Simulation summary

compound  space group  system  functional  remark  result  lab value
CuAu-ordered InGaSb₂  #115  sheared by +5.4% between the [100] and [001] axes  r2SCAN  -  lowest optical phonon at the zone centre (negative if imaginary) 47.28 cm⁻¹  -
Ni₄SiGe₃  #6  (001) in-plane biaxial strain of -1%  PET-MAD-S 1.6 (machine-learned potential)  -  energy relative to the unstrained cell 1.729 meV/atom; mean in-plane stress, positive in tension -2.159 GPa  -
Co₂PtNi  #65  -  SCAN  -  density of states within about 0.2 eV of the Fermi level 0.708 states/eV per atom; mean Fermi velocity 4.178 10⁵ m/s; spin polarisation near the Fermi level -58.11 %; largest spin moment on one atom 2.007 μB  -
CuPt-ordered Ga₂PAs  -  -  PBE0@PBE  -  computed band gap 2.5 eV  Ga2PAs (alloy, F-43m): band gap = 2.0 eV (300 K)
In₃GaN₄  #156  -  SCAN  -  formation energy -0.2 eV per atom  -
Pd₂Au₂In₃Sn  #38  [001] axis strained uniaxially by +2.4%  LDA  -  density of states within about 0.4 eV of the Fermi level 0.328 states/eV per atom; uniaxial stress, positive in tension 1.726 GPa  -
GaInPSb  #25  (001) in-plane biaxial strain of +2%  PBEsol  -  computed band gap 0.0 eV  -
Eu₂Fe₁₅Al₂C₃  #166  -  PBE+U  -  lattice constant a 8.744 Å; lattice constant c 12.55 Å  -
YSc₄N₅  #166  -  PBE  -  volume 12 Å³ per atom  -
AsP  -  2D sheet, ε_biax = +1.5% in plane  PBEsol  -  computed band gap 0.8 eV  -
potassium chloride  -  -  PET-OMat-S (machine-learned potential)  -  volume 33 Å³ per atom  volume = 31.08 Å³/atom (298 K, diffraction)
CsAlSeTe  #69  [010] axis strained uniaxially by +1.5%  PET-MAD-S 1.6 (machine-learned potential)  -  energy relative to the unstrained cell 0.504 meV/atom; uniaxial stress, positive in tension 0.296 GPa  -
Hf₄Ni₃As₈  #115  -  PBE  -  largest spin moment on one atom 0.000 μB  -
Pb₃CdSeTe₃  #38  sheared by +2.4% between the [010] and [100] axes  PBEsol  -  hole mass (harmonic mean over directions) 0.092 m_e; energy relative to the unstrained cell 0.754 meV/atom; shear stress 0.317 GPa  -
HAsSe3  R-3  on the lattice of HAsS3  PBE+D3  -  density of states within about 0.2 eV of the Fermi level 0.441 states/eV per atom  -
Ge3SSeTe  P3m1  -  r2SCAN  -  electron effective mass 0.26 electron masses  -
TiTaCo₆  #123  (100) in-plane biaxial strain of +1.5%  LDA  -  density of states within about 0.2 eV of the Fermi level 1.333 states/eV per atom; largest spin moment on one atom 0.021 μB  -
InGa₂YN₄  #156  -  PET-MAD-S 1.6 (machine-learned potential)  without LO-TO splitting  highest zone-center phonon 681 cm⁻¹  -
indium niobate  #115  -  PBEsol  -  electron effective mass 0.69 electron masses  -
Pb₂HfZrO₆  #123  under 3 GPa  MACE-MPA-0+D3(BJ) (machine-learned potential)  -  volume 14 Å³ per atom  -
Ge2Sb2Te5  Cm  +3.6% biaxial strain in the (100) plane  r2SCAN  -  computed band gap 0.0 eV  unstrained Ge2Sb2Te5 (alloy, P-3m1): optical gap = 0.5 eV (optical absorption edge)
TiO2(B)  C2/m  -  PET-OMat-S (machine-learned potential)  -  lowest optical phonon at the zone centre (negative if imaginary) 115.5 cm⁻¹  -
Cs₆OCl₄  #167  [112̄0] axis strained uniaxially by -1.6%  PBEsol  -  lattice constant a 13.12 Å; lattice constant c 16.57 Å; density 3.891 g/cm³; mean distance to the nearest neighbour 3.042 Å; shortest distance from O to its first shell of neighbours 2.804 Å; longest distance from O to its first shell of neighbours 2.819 Å  unstrained Cs6OCl4 (R-3c): a = 13.247, c = 16.58 Å (diffraction)
PbSrTi₂O₆  #38  lattice parameters set to BaSrTi₂O₆ values  SevenNet-l3i5 (machine-learned potential)  without LO-TO splitting  highest zone-center phonon 660 cm⁻¹  -